Simulation summary

RPBE predicts that GeSi2N4 (Pm, no. 6) has a calculated band gap of 3.80 eV.
PW91 predicts that Tl2LiInCl6 (P4/mmm, no. 123) has a calculated band gap of 1.72 eV.
PBE+D3(BJ) gives VPtS2Se2 (C2/m, no. 12) (uniaxial [001] strain of +3%) a lattice constant a of 11.89 Å, a lattice constant b of 3.443 Å, a lattice constant c of 6.310 Å, a density of 6.847 g/cm³, a mean distance to the nearest neighbour of 2.426 Å and a shortest distance from Pt to its first shell of neighbours of 2.391 Å.
PET-OMat-S+D3(BJ) (machine-learned potential) predicts that InAl2N3 (Cm, no. 8) (under biaxial strain of +1.6% in the (100) plane) has an energy relative to the unstrained cell of 5.994 meV/atom and a mean in-plane stress, positive in tension of 4.880 GPa.
PBEsol+D3(BJ) gives InAlPSb (Pmm2, no. 25) (+2.4% uniaxial deformation along [001], cell otherwise fixed) an energy relative to the unstrained cell of 4.168 meV/atom and a uniaxial stress, positive in tension of 2.073 GPa.
HSE06@PBE gives a two-dimensional (2D) nanosheet of AlIn4GaS6 (in the unit cell of AlIn4GaSe6) (remark: doubtful) an ionization potential of 6.48 eV.
HSE03 predicts that ordered Sn0.5Si0.5O2 (Cmmm, no. 65) has a calculated band gap of 3.74 eV.
optB88-vdW gives RuCoNiSi6 (P3m1, no. 156) (strained +2.25% in shear between [11-20] and [0001]) a density of states within about 0.2 eV of the Fermi level of 0.362 states/eV per atom.
PW91 gives NaLiCu2Se2 (P4mm, no. 99) (uniaxial [001] strain of +1.5%) an energy relative to the unstrained cell of 0.153 meV/atom and a uniaxial stress, positive in tension of 0.237 GPa.
LAK gives SiGe5N8 (Pm) (+3% biaxial strain in the (001) plane) a hole mass (harmonic mean over directions) of 1.387 m_e.
GGA-PBE gives B1 hafnium(III) nitride a volume of 11.8 Å³/atom. In experiments on it, the volume is 11.53 Å³/atom (diffraction).
PBE+D3(BJ) predicts that In5TlBi6 (P-4m2, no. 115) (remark: doubtful) has a density of states within about 0.4 eV of the Fermi level of 0.324 states/eV per atom.
GGA-PBEsol predicts that InGa2Al2As5 (Cm, no. 8) (uniaxial [010] strain of -1%) has a volume of 24.3 Å³/atom.
HSE06@PBE predicts that In2GaAlO6 (R3) (+3% biaxial strain in the (0001) plane) has a calculated band gap of 3.36 eV.
LDA gives Ga3AlSb4 (Pc) a formation energy of -0.12 eV/atom.
PET-MAD-S 1.6 (machine-learned potential) gives ordered Hg0.5Zn0.5Se (R-3m, no. 166) (in the unit cell of PbZnSe2) (remark: without LO-TO splitting) a highest zone-center phonon of 129 cm-1.